We ran vdW-DF3-opt1 on KInSe2 (I-42d, No. 122) (remark: doubtful: it relaxed to a cell whose proportions differ from the given one's by over 8%) and found that its mh* (harmonic average over directions) is 0.484 m0.

When NiSeO3 (Pnma, No. 62) is calculated with DFT (r2SCAN) (remark: not the ground state), the mh* (harmonic average over directions) is 1.892 m0 and the highest spin moment of any atom is 1.704 Bohr magnetons. Experiment gives it an ordered moment of 2.11 μB (for Ni, 2.3 K, neutron powder diffraction).